Computed values

At the PBEsol level, Cs3MoO3H3 (space group R3) (in the Cs3MoO3F3 lattice) (remark: doubtful) shows a harmonic average of the effective mass of holes over crystal directions of 8.809 mₑ. According to r2SCAN, Sc5RhPt4 (space group P4/mmm) has a density of states within about 0.2 eV of the Fermi energy of 0.499 states/eV per atom. According to LDA, FeGa2Al6 (space group P-62m) (spin spiral, turn angle 120°) (remark: doubtful: it includes the strain energy of another functional's geometry) has a relative energy ΔE (FM start = 0) of -1.679 meV per Fe atom. At the SevenNet-l3i5 (machine-learned potential) level, Y3PdZn2Al3 (space group P-62m) shows a formation energy per atom of -0.65 eV/atom. At the MACE-MPA-0 (machine-learned potential) level, AgAlPbTe4 (space group I-4) shows an isotropic shear modulus μ (Hill approximation) of 6.65 GPa, a Young's modulus E in the Hill approximation of 18.00 GPa, a C11 of 23.62 GPa, a C12 of 17.79 GPa, a C13 of 17.73 GPa and a C33 of 31.59 GPa. At the r2SCAN+D3(BJ) level, PoSbBr (space group P3m1) shows a harmonic average of the effective mass of holes over crystal directions of 0.206 mₑ, an isotropic shear modulus μ (Hill approximation) of 15.38 GPa, a Young's modulus E in the Hill approximation of 38.94 GPa, a C11 of 59.29 GPa and a C12 of 16.83 GPa. At the HSE06 level, CsAgSe (space group Cmcm) (remark: doubtful) shows a harmonic average of the effective mass of holes over crystal directions of 1.343 mₑ. At the PBEsol level, V5TaSiC3 (space group P3m1) shows a mean atomic volume of 11.7 Å³ per atom. According to r2SCAN+D3(BJ)-ATM, C3H5N9 (space group P-1) (at 1.5 GPa) has a theoretical Eg of 3.40 eV. According to r2SCAN, RhSbTe (space group Pmn2_1) has a reflectivity R(λ = 589 nm) of 51.23 %, a RI at 589 nm of 4.821, an absorption index k at 589 nm of 2.378, a RI at 193 nm of 1.492 and an absorption index k at 193 nm of 1.873. According to HSE06, Sc4Co2NiZn (space group R-3m) (uniaxially strained by +4.5% along [1-100], zero transverse strain) has a theoretical Eg of 0.00 eV. At the HSE06 level, Ca2Rh2Zn (space group Immm) shows a formation energy per atom of -0.53 eV/atom. At the HSE06 level, hafnium dioxide (space group Pbcn) shows a theoretical minimum direct band gap of 6.439 eV. As measured, HfO2 (monoclinic, P21/c) has a smallest direct gap of 5.61 eV (powder, 300 K, diffuse reflectance). At the HSE06 level, LaAg2SbO2Se2 (space group P4mm) shows a theoretical minimum direct band gap of 0.971 eV. According to vdW-DF2, hafnium indium carbide MAX phase (uniaxially strained by -3% along [1-100], zero transverse strain) has a density of states within about 0.2 eV of the Fermi energy of 0.256 states/eV per atom. According to WC, K2LiSb (space group Cmcm) has a theoretical minimum direct band gap of 0.976 eV. At the PBEsol level, Cd3In (space group Pm-3m) (+1.6% biaxial strain in the (001) plane) shows a density of states within about 0.2 eV of the Fermi energy of 0.346 states/eV per atom, an average Fermi velocity of 14.00 10⁵ m/s and an average in-plane stress (tensile positive) of 1.386 GPa. At the HSE06 level, Mg2LaSbO6 (space group R3) shows a CBM effective mass of 0.45 mₑ. At the PBEsol level, Ti6In2N (space group P4/mmm) shows a formation energy per atom of -0.63 eV/atom. According to HSE06, TlNbF8 (space group Amm2) has a unit cell dimension a of 7.189 Å, a lattice parameter b of 6.508 Å, a c of 5.970 Å, a ρ of 5.342 g/cc and an average distance from each atom to its closest neighbor of 1.986 Å. At the MACE-MPA-0 (machine-learned potential) level, Sc3Pd2Ag (space group P4/mmm) shows a mean atomic volume of 18.9 Å³ per atom. According to r2SCAN, Nb4Zn (space group Fmmm) has a mean atomic volume of 17.3 Å³ per atom. According to r2SCAN+D3(BJ), C18H4Cl4As4S4 (space group P-1) (+3% uniaxial strain along [001], other dimensions held) has a strain energy per atom of 2.465 meV per atom and an axial stress under uniaxial loading (tensile positive) of 1.560 GPa. According to HSE06+D3(BJ), C2CuN2Se2 (space group C2/m) (at 0.5 GPa) has a mean atomic volume of 17.2 Å³ per atom. According to PBEsol, HgSnSTe (space group I-4m2) has a mean atomic volume of 25.4 Å³ per atom. At the HSE06 level, Cu2Al3 (space group P-3m1) (under biaxial strain of -1.6% in the (10-10) plane) shows a theoretical Eg of 0.00 eV. At the PET-MAD-S 1.6 (machine-learned potential) level, Ba2Li2HfS5 (space group C2/m) shows a mean atomic volume of 23.4 Å³ per atom. At the LDA level, PdTl2F6 (space group P-3m1) shows a harmonic average of the effective mass of holes over crystal directions of 1.315 mₑ, an isotropic shear modulus μ (Hill approximation) of 19.70 GPa, a Young's modulus E in the Hill approximation of 52.58 GPa, a C11 of 82.83 GPa and a C12 of 44.97 GPa. At the HSEsol level, C4H2N2O4 (space group P2_1/c) (at 4.5 GPa) shows a theoretical minimum direct band gap of 3.564 eV. According to r2SCAN, ZrPdSi (space group Pnma) has a unit cell dimension a of 6.643 Å, a lattice parameter b of 3.896 Å, a c of 7.617 Å, a ρ of 7.606 g/cc, an average distance from each atom to its closest neighbor of 2.577 Å and a minimum pair distance r_min around Pd sites of 2.484 Å. As measured, it has a = 6.59, b = 3.89, c = 7.57 Å (quoted from experiment, on the paper's own axes). According to r2SCAN, Na2CuF4 (space group P2_1/c) has a theoretical Eg of 1.59 eV. At the HSE06 level, BaSrLiRuO6 (space group F-43m) (remark: without LO-TO splitting) shows a maximum zone-center phonon frequency (no LO-TO splitting) of 768 cm-1.